Computed values

Crystal; Space group; System; Method; Result; measured
Mg3P2 (20-21) surface; P-3m1; -; r2SCAN meta-GGA; surface energy 0.80 J/m²; -
GaMg2AgSe4; I-42m; -; HSE06 hybrid DFT; "calculated least direct gap 2.53 eV; calculated band gap with spin-orbit coupling 2.44 eV"; -
L21 TiFe2Si (110) surface; -; treated as non-magnetic; r2SCAN meta-GGA; work function 4.42 eV; -
bradleyite (Na3MgCO7P); -; -; r2SCAN+U; volume 11.5 Å³ per atom; volume 11.58 Å³/atom (300 K, diffraction)
SnZrO4; P2/c; -; AFQMC on cohesion (against r2SCAN); correction by AFQMC to the cohesive energy 0.09 eV per atom; -
InKSe2 (110) surface; I-42d; -; r2SCAN meta-GGA; ionization energy 5.37 eV; -
orthorhombic MgSiO3 perovskite; -; -; G0W0@r2SCAN; "least direct gap by G0W0 from r2SCAN 9.62 eV; excess of the least direct gap over the band gap by G0W0 from r2SCAN 0.09 eV"; MgSiO3 (enstatite, Pbca): band gap 8.8 eV (300 K, normal-incidence specular reflectance)
bcc Fe; Im-3m; (111) surface; r2SCAN meta-GGA; work function 3.77 eV; work function 4.81 eV (bcc, single crystal, (111) face, photoemission)
orthorhombic FeCaO3 (001) surface; -; -; r2SCAN meta-GGA; work function 5.71 eV; -
V5Ge3B; P6_3/mcm; -; PBEsol+DMFT at 600 K with a fixed double counting, paramagnetic; "paramagnet's gap by DMFT 0.0 eV; mass enhancement by DMFT 1.30; electronic heat capacity coefficient γ by DMFT, per formula unit 21.0 mJ/(mol K²); instantaneous local moment by DMFT 1.862 μB; lasting local moment by DMFT 0.30 μB"; -
chalcopyrite ZnSiP2; I-42d; -; r2SCAN meta-GGA; "shear modulus 60 GPa; Young's modulus 148 GPa"; -
GeS; Cmcm; scheme: MBD-FI, parts: layers; HSE06 without dispersion (on r2SCAN+rVV10's structures); exfoliation energy in HSE06 without a dispersion term 5.5 meV/Å²; -
clinopyroxene NiCaGe2O6; -; -; r2SCAN+U; bulk modulus 114 GPa; -
Co2P2O7; C2/m; -; r2SCAN+U+rVV10; "density 4.11 g/cm³; energy above competing phases 9 meV/atom"; -
ScGeSe3 (0001) surface; R-3; -; r2SCAN+rVV10; surface energy 0.15 J/m²; -
Dy4NiIn; F-43m; (111) surface, no spin; r2SCAN meta-GGA; surface energy 1.11 J/m²; -
NiYSi3; Cmmm; -; r2SCAN meta-GGA; magnetic moment 0.00 μB per atom; -
L12 TaRh3; Pm-3m; (221) surface; r2SCAN meta-GGA; work function 4.53 eV; -
Ni3Fe4; I4/mmm; -; r2SCAN meta-GGA; bulk modulus 188 GPa; -
Zn2SiO4; I-42d; -; r2SCAN meta-GGA; formation energy -2.25 eV per atom; Zn2SiO4 (R-3): formation enthalpy -1643.1 kJ/mol (298 K)
Zr3Te2; I4/mmm; -; r2SCAN+rVV10; "density 6.86 g/cm³; energy above competing phases 43 meV/atom; cohesive energy 5.44 eV/atom; states at Fermi level 0.37 per eV per atom"; -
Sn3SrS4; Pm; -; r2SCAN meta-GGA; formation energy -0.95 eV per atom; -
AlNa3As2; Ibam; -; r2SCAN meta-GGA; "density 2.82 g/cm³; energy above competing phases -42 meV/atom; cohesive energy 2.76 eV/atom"; density 2.8 g/cm³ (orthorhombic, calculated from lattice parameters, X-ray)
VTi2O4; Fdd2; -; HSEsol; "largest atomic moment 1.93 μB; magnetisation 0.16 T; lead of parallel spins over the best other order 6 meV per magnetic atom"; -